{"formula": "TiSiC2", "sg": "R3m", "case": "(11-20) surface, 7.9 Å film", "xc": "PBEsol", "calculated band gap [eV]": 0.67}
{"formula": "C14 ScMn2", "case": "(10-10)-oriented surface, 8.4 Å film", "xc": "r2SCAN", "remark": "doubtful", "density of states within about 0.2 eV of the Fermi level [states/eV per atom]": 0.795}
{"formula": "Ge2Si3", "sg": "Cm, #8", "xc": "GFN1-xTB (tight binding)", "volume [Å³/atom]": 22.8}
{"formula": "AlB2-type ZrB2", "sg": "P6/mmm, #191", "case": "(11-20)-oriented surface, 4.7 Å film", "xc": "LDA", "remark": "doubtful: the k-mesh, or the interpolation on it, may be too coarse", "density of states within about 0.2 eV of the Fermi level [states/eV per atom]": 0.362}
{"formula": "B2 YIr", "case": "(110)-oriented surface, 4.8 Å film", "xc": "LDA", "remark": "doubtful: it includes the strain energy of another functional's geometry", "surface energy [J/m2]": 1.75}
{"formula": "HgZnTe2", "sg": "R3m, #160", "case": "point defect Ga_{Zn}, 1 in 7", "xc": "r2SCAN", "substitution energy [eV]": 1.09}
{"formula": "NbW", "sg": "Cmmm, #65", "case": "(010)-oriented surface, 13.5 Å film", "xc": "PBEsol", "surface energy [J/m2]": 2.92}
{"formula": "Cu3Sn", "sg": "P63/mmc", "xc": "WC", "density of states within about 0.2 eV of the Fermi level [states/eV per atom]": 0.258}
{"formula": "Sn2GeSeTe2", "sg": "P3m1", "case": "(11-20) surface, 6.5 Å film", "xc": "PBE", "electron affinity [eV]": 4.15}
{"formula": "Co", "sg": "Fm-3m", "case": "(001) surface, 8.7 Å film", "xc": "PBEsol", "density of states within about 0.2 eV of the Fermi level [states/eV per atom]": 1.159, "spin polarisation near the Fermi level [%]": -74.85, "largest spin moment on one atom [μB]": 1.864}
{"formula": "Nb6AlSb", "sg": "Pm-3", "xc": "PBEsol", "lattice constant a [Å]": 5.192}
{"formula": "Ga2AlN3", "sg": "P3m1, #156", "case": "point defect C_{N} (site 1 of 6), 1 in 24", "xc": "PBEsol", "calculated widest gap near the Fermi level [eV]": 2.213, "calculated gap between filled and empty levels [eV]": 0.000, "experiment": "Ga2AlN3 (alloy, P63mc): band gap 4.09 eV (film, photoluminescence peak)"}
{"formula": "MnP-type PdSi", "sg": "Pnma, #62", "case": "(100)-oriented surface, 13.9 Å film", "xc": "PBEsol", "mean distance to the nearest neighbour [Å]": 2.414, "distance between the film's outermost nuclei [Å]": 12.85, "shortest distance between two atoms [Å]": 2.365}
{"formula": "LaCuCoGe2", "sg": "I-4m2", "xc": "PET-OMat-S (machine-learned potential)", "bulk modulus [GPa]": 98}
{"formula": "SnGeSb4Te8", "sg": "P1, #1", "case": "neutral point defect Sb_{i}, 28-atom cell, from the pure elements", "xc": "PET-OMat-S (machine-learned potential)", "remark": "doubtful", "defect formation energy [eV]": -0.31}
{"formula": "Au4Ag", "sg": "R-3m, #166", "case": "(10-11)-oriented surface, 7.4 Å film", "xc": "PBEsol", "remark": "doubtful", "density of states within about 0.2 eV of the Fermi level [states/eV per atom]": 0.323}
{"formula": "AuCd3", "sg": "Pm-3m, #221", "xc": "SevenNet-0 (machine-learned potential)", "volume [Å³/atom]": 20.6, "experiment": "AuCd3 (P63cm): volume 20.38 Å³/atom (diffraction)"}
{"formula": "NaNbO3", "sg": "R3c, #161", "case": "(11-20)-oriented surface, 8.1 Å film", "xc": "LDA", "ionization energy [eV]": 7.50}
{"formula": "ZrTi3O8", "sg": "Cm, #8", "case": "neutral point defect V_{Ti} (site 2 of 3), 36-atom cell", "xc": "vdW-DF-C09", "net spin moment of the cell [μB]": 4, "largest spin moment on one atom [μB]": 0.660}
{"formula": "Zr3Si", "sg": "P42/n, #86", "case": "(110)-oriented surface, 7.7 Å film", "xc": "r2SCAN+D3(BJ)", "surface energy [J/m2]": 2.13}
{"formula": "Ag2TlInI4", "sg": "I422, #97", "xc": "LDA", "mean electron mass [m_e]": 0.36}
{"formula": "CuPt-ordered GaAlAs2", "sg": "R3m", "case": "(11-20) surface, 8.0 Å film", "xc": "BLYP", "remark": "doubtful: it includes the strain energy of another functional's geometry", "surface energy [J/m2]": 0.53}
{"formula": "CsRbAgSbCl6", "sg": "F-43m, #216", "case": "point defect Ge_{Sb}, 1 in 4", "xc": "r2SCAN", "remark": "doubtful: the cell's symmetry or starting geometry may have kept it from a lower structure", "mean distance from the doped site to its 6 nearest neighbours [Å]": 2.593}
{"formula": "BiSb5Se9", "case": "atomically thin sheet", "xc": "optB88-vdW", "energy of formation [eV/atom]": -0.20}
{"formula": "GeSi4", "sg": "R-3m, #166", "case": "point defect Mg_{Si} (site 4 of 4), 4.17% Mg", "xc": "LDA", "remark": "doubtful", "net spin moment of the cell [μB]": 0.108, "largest spin moment on one atom [μB]": 0.007}
{"formula": "CdI2-type MgBr2", "sg": "P-3m1", "case": "neutral Mg vacancy, under -0.5% of biaxial strain in the (0001) plane, 27-atom cell, Br-rich", "xc": "MACE-MPA-0+D3(BJ) (machine-learned potential)", "defect formation energy [eV]": 0.16}
{"formula": "SbSI", "sg": "Pnma, #62", "case": "neutral point defect Sb_{I}, 24-atom cell", "xc": "PBE+D3(BJ)", "calculated widest gap near the Fermi level [eV]": 0.353, "calculated gap between filled and empty levels [eV]": 0.334, "experiment": "undoped SbSI (paraelectric orthorhombic Pnma): band gap 1.89 eV (single crystal, 300 K, optical absorption spectroscopy)"}
{"formula": "PtNiGeSi", "sg": "Pmn21, #31", "case": "(100)-oriented surface, 5.2 Å film", "xc": "PBE", "remark": "doubtful: it includes the strain energy of another functional's geometry", "surface energy [J/m2]": 1.41}
{"formula": "wurtzite BeO", "sg": "P63mc, #186", "case": "(11-20)-oriented surface, 5.4 Å film", "xc": "PBE0@PBE", "electron affinity [eV]": 0.84, "experiment": "BeO (P63mc): electron affinity 1.5 eV"}
{"formula": "Li2BiSbO6", "sg": "R3, #146", "xc": "HSE06@PBE", "calculated band gap [eV]": 3.07}
{"formula": "HfMoC", "sg": "P3m1, #156", "case": "point defect Mn_{Hf}, 1 in 9", "xc": "PBE", "density of states within about 0.4 eV of the Fermi level [states/eV per atom]": 0.558, "spin polarisation near the Fermi level [%]": 1.21, "net spin moment of the cell [μB]": 1.636, "largest spin moment on one atom [μB]": 2.298}
{"formula": "2H delafossite CuGaO2", "case": "neutral point defect Ga_{Cu}, 32-atom cell, from the pure elements", "xc": "PBEsol", "defect formation energy [eV]": 0.16}